DFT results

At the r2SCAN with independent particles and G0W0's gap level, La2TiO3S2 in Cm shows an ε$_∞$ (IPA) of 4.97.

According to r2SCAN+rVV10 with independent particles and HSE06's gap, GaAl$_2$AsSe$_3$ in Cm, monoclinic has an ε$_∞$ (IPA) of 6.62, a polarization anisotropy of the absorption onset of 1.04 eV, a maximum theoretical power conversion efficiency (PCE) of a solar absorber layer 500 nm thick of 12.7 % and an absorption coefficient at 589 nm of 0.50 per μm.

According to r2SCAN+rVV10 with independent particles and r2SCAN+rVV10's gap, K$_4$ZnAs$_2$ in R$\bar{3}$m, rhombohedral has an ε$_∞$ (IPA) of 5.47 and a polarization anisotropy of the absorption onset of 0.24 eV.

According to r2SCAN+rVV10 with independent particles and HSE06's gap, KCuS in Pnma, orthorhombic has an ε$_∞$ (IPA) of 3.78, a V$_d$ of 8.3, a polarization anisotropy of the absorption onset of 0.77 eV, a maximum theoretical power conversion efficiency (PCE) of a solar absorber layer 500 nm thick of 4.8 % and an absorption coefficient at 589 nm of 0.00 per μm.

According to r2SCAN+rVV10 with independent particles and HSE06's gap, 2H-tin disulfide in P$\bar{3}$m1, trigonal has an ε$_∞$ (IPA) of 6.98, a polarization anisotropy of the absorption onset of 0.04 eV, a maximum theoretical power conversion efficiency (PCE) of a solar absorber layer 500 nm thick of 6.2 % and an absorption coefficient at 589 nm of 0.00 per μm. Experimentally, SnS2 (P-3m1) has an electronic permittivity of 7.6 (in the basal plane).

At the r2SCAN+rVV10 with independent particles and HSE06's gap level, NaReO2F4 in P-421m shows an ε$_∞$ (IPA) of 2.94, a V$_d$ of 30.9, a polarization anisotropy of the absorption onset of 0.00 eV and an absorption coefficient at 589 nm of 0.00 per μm.

According to r2SCAN+D4 with independent particles and r2SCAN+D4's gap, hexagonal GeSb2Te4 in R-3m has an ε$_∞$ (IPA) of 44.38 and a polarization anisotropy of the absorption onset of 0.07 eV.

At the r2SCAN+D4 with independent particles and r2SCAN+D4's gap level, 3R-Lu$_2$CCl$_2$ shows an ε$_∞$ (IPA) of 7.15 and a polarization anisotropy of the absorption onset of 0.41 eV.

According to r2SCAN+rVV10 with independent particles and HSE06's gap, Cd$_3$Zn$_2$(PO$_4$)$_2$ in P2$_1$/c, monoclinic has an ε$_∞$ (IPA) of 4.63, a polarization anisotropy of the absorption onset of 0.10 eV, a maximum theoretical power conversion efficiency (PCE) of a solar absorber layer 500 nm thick of 13.7 % and an absorption coefficient at 589 nm of 0.00 per μm.

According to r2SCAN with independent particles and HSE06's gap, wolframite-type magnesium molybdate has an ε$_∞$ (IPA) of 4.99, a V$_d$ of 19.4, a polarization anisotropy of the absorption onset of 0.33 eV and an absorption coefficient at 589 nm of 0.00 per μm.

At the r2SCAN+rVV10 with independent particles and HSE06's gap level, Hg$_3$Zn$_2$(PO$_4$)$_2$ in P2$_1$/c, monoclinic shows an ε$_∞$ (IPA) of 4.31, a V$_d$ of 10.4, a polarization anisotropy of the absorption onset of 0.78 eV and an absorption coefficient at 589 nm of 0.00 per μm.

According to r2SCAN with independent particles and HSE06's gap, MgTi2O2(AsO4)2 in P21/c has an ε$_∞$ (IPA) of 3.53, a V$_d$ of 32.7, a polarization anisotropy of the absorption onset of 0.13 eV and an absorption coefficient at 589 nm of 0.00 per μm.

According to r2SCAN with independent particles and HSE06's gap, K2ZrSe3 in C2/m has an ε$_∞$ (IPA) of 4.35, a polarization anisotropy of the absorption onset of 1.08 eV, a maximum theoretical power conversion efficiency (PCE) of a solar absorber layer 500 nm thick of 15.1 % and an absorption coefficient at 589 nm of 0.00 per μm.

At the r2SCAN+rVV10 with independent particles and r2SCAN+rVV10's gap level, Sn$_2$Sb$_2$Se$_5$ in P$\bar{3}$m1, trigonal shows an ε$_∞$ (IPA) of 32.01 and a polarization anisotropy of the absorption onset of 0.05 eV.

According to an independent-particle absorption spectrum (r2SCAN+rVV10, shifted to HSE06's gap), Na$_4$HgP$_2$ in R$\bar{3}$m, rhombohedral has an ε$_∞$ (IPA) of 5.94, a polarization anisotropy of the absorption onset of 0.16 eV and a calculated offset of the absorption edge above E$_g$ of 0.48 eV.

According to r2SCAN+rVV10 with independent particles and r2SCAN+rVV10's gap, Cs$_2$SiTe$_3$ in C2/m, monoclinic has an ε$_∞$ (IPA) of 5.28 and a polarization anisotropy of the absorption onset of 0.23 eV.